First-principles data

| Compound | Space group | Case | Theory | Remark | Result | observed |
|---|---|---|---|---|---|---|
| CsSr2O6I | R-3 | - | PBEsol+D3(BJ) | - | lowest optical phonon frequency at Γ (imaginary shown as negative) 57.43 cm^-1; average electronic part of the relative permittivity 3.395; long-wavelength index of refraction (isotropic average) 1.843; extraordinary minus ordinary refractive index 0.011 | - |
| Ru5Ni | P4/mmm | - | PET-OMat-S (machine-learned potential) | - | lowest optical phonon frequency at Γ (imaginary shown as negative) 101.5 cm^-1 | - |
| HgInAlTe4 | I-4 | - | optB88-vdW | - | lowest optical phonon frequency at Γ (imaginary shown as negative) 40.48 cm^-1 | - |
| HgSe | P3221 | -0.75% uniaxial strain along [1-100] | HSE | - | lowest optical phonon frequency at Γ (imaginary shown as negative) 28.67 cm^-1 | - |
| TiAuAl | P-6m2 | - | GGA-PBEsol | - | lowest optical phonon frequency at Γ (imaginary shown as negative) 99.10 cm^-1; e-ph resistivity at room temperature (I ∥ ab) 62.39 micro-ohm cm; phonon-limited resistivity along the c axis at room temperature 22.51 micro-ohm cm; dimensionless electron–phonon coupling λel-ph 0.444; electron mean free path λ (300 K) 3.678 nm | - |
| VMnGa2 | F-43m | on the lattice of VMnAl2 | r²SCAN | doubtful: a control may not isolate what it is meant to, or may not be quite as described | lowest optical phonon frequency at Γ (imaginary shown as negative) 193.3 cm^-1 | - |
| RbSnAlF6 | P1 | - | r²SCAN | doubtful: this method may have relaxed the cell to another structure than the given one | lowest optical phonon frequency at Γ (imaginary shown as negative) 26.51 cm^-1; average electronic part of the relative permittivity 2.372 | - |
| Nb2TiMo | C2/m | - | GGA-PBEsol | - | lowest optical phonon frequency at Γ (imaginary shown as negative) 134.9 cm^-1; dimensionless electron–phonon coupling λel-ph 1.005; electron mean free path λ (300 K) 2.822 nm | Nb2TiMo (alloy, Im-3m): electron–phonon coupling constant 0.55 (by McMillan's formula, McMillan formula from Tc and Debye temperature) |
| K3PSe3S | Cm | - | r²SCAN | - | lowest optical phonon frequency at Γ (imaginary shown as negative) 46.48 cm^-1; average electronic part of the relative permittivity 3.632; long-wavelength index of refraction (isotropic average) 1.906 | - |
| PtPdSe4 | P21/c | +4.5% biaxial strain in the (001) plane | rVV10 | - | lowest optical phonon frequency at Γ (imaginary shown as negative) 33.44 cm^-1 | - |
| In5P4Sb | I-4 | on the lattice of In5As4Sb | GFN1-xTB (tight binding) | - | lowest optical phonon frequency at Γ (imaginary shown as negative) 49.83 cm^-1 | - |
| KNa2LaI6 | R3 | +1% biaxial strain in the (0001) plane | r²SCAN | - | lowest optical phonon frequency at Γ (imaginary shown as negative) 31.80 cm^-1; average electronic part of the relative permittivity 3.210; long-wavelength index of refraction (isotropic average) 1.792; extraordinary minus ordinary refractive index 0.000 | - |
| Ti3Ir2NiInAl2 | Amm2 | - | GGA-PBEsol | - | lowest optical phonon frequency at Γ (imaginary shown as negative) 92.95 cm^-1 | - |
| KZrPO5 | C2/c | - | SevenNet-l3i5 (machine-learned potential) | - | lowest optical phonon frequency at Γ (imaginary shown as negative) 51.63 cm^-1 | - |
| Cs2TaNbO6 | Amm2 | - | MACE-MPA-0+D3(BJ) (machine-learned potential) | - | lowest optical phonon frequency at Γ (imaginary shown as negative) 102.0 cm^-1 | - |
| K2Li2SnTe4 | Fmm2 | - | MACE-MPA-0+D3(BJ) (machine-learned potential) | - | lowest optical phonon frequency at Γ (imaginary shown as negative) 46.11 cm^-1 | - |